Computed values

beta-vanadium(V) oxide by LDA -> calculated widest gap near the Fermi level 1.409 eV, calculated gap between filled and empty levels 1.409 eV [experiment: V2O5 (orthorhombic layered (Pmmn)): optical gap 2.3 eV (single crystal, 300 K, transmission EELS)]
ordered In₀.₂₅Al₀.₇₅P₀.₂₅As₀.₇₅ in #156, neutral Al vacancy (site 1 of 3), 32 atoms per supercell by PBEsol (remark: doubtful: the moment doesn't fit the electron count, so bands are partly filled on this k-mesh) -> calculated widest gap near the Fermi level 1.051 eV, calculated gap between filled and empty levels 0.000 eV
SnCdNa₂Br₆ in #146 by PBE0 -> calculated widest gap near the Fermi level 3.672 eV, calculated gap between filled and empty levels 3.672 eV
kesterite-type CZTSe by HSE12 (remark: doubtful) -> calculated widest gap near the Fermi level 1.127 eV [experiment: band gap 1.0 eV (kesterite, approximate value)]
GaNaK₂I₄ in #10 by AM05 -> calculated widest gap near the Fermi level 3.088 eV, calculated gap between filled and empty levels 3.088 eV
ordered Mg₀.₅Hg₀.₅Se₀.₅Te₀.₅ in #25 by HSE06 -> calculated widest gap near the Fermi level 1.198 eV, calculated gap between filled and empty levels 1.198 eV
Al₅GaSb₆ in #25, neutral Al-on-Ga antisite, 48 atoms per supercell by DD-PBE0 -> calculated widest gap near the Fermi level 1.488 eV, calculated gap between filled and empty levels 1.488 eV
Al₆NP₄As in #6 by DD-RSH-CAM -> calculated widest gap near the Fermi level 1.027 eV, calculated gap between filled and empty levels 1.027 eV
Al₂GaPSb₂ in #1, Se substitutional on Sb (site 2 of 4), 1 of 8 replaced by HSE06 -> calculated widest gap near the Fermi level 1.075 eV, calculated gap between filled and empty levels 0.000 eV
ordered Cd₀.₂₅Hg₀.₇₅Te in #160, neutral Te vacancy (site 3 of 4), 32 atoms per supercell by r²SCAN -> calculated widest gap near the Fermi level 0.543 eV, calculated gap between filled and empty levels 0.543 eV
ordered In₀.₅Ga₀.₅Se₀.₁₂₅Te₀.₈₇₅ in #6, neutral Se-on-Ga antisite (site 3 of 4), 32 atoms per supercell by HSE06+D3(BJ) -> calculated widest gap near the Fermi level 0.304 eV, calculated gap between filled and empty levels 0.000 eV
Bi₂Ca₂Se₅ in #164, Lu substitutional on Ca, 1 of 8 replaced by r²SCAN+D3(BJ) -> calculated widest gap near the Fermi level 1.148 eV, calculated gap between filled and empty levels 0.000 eV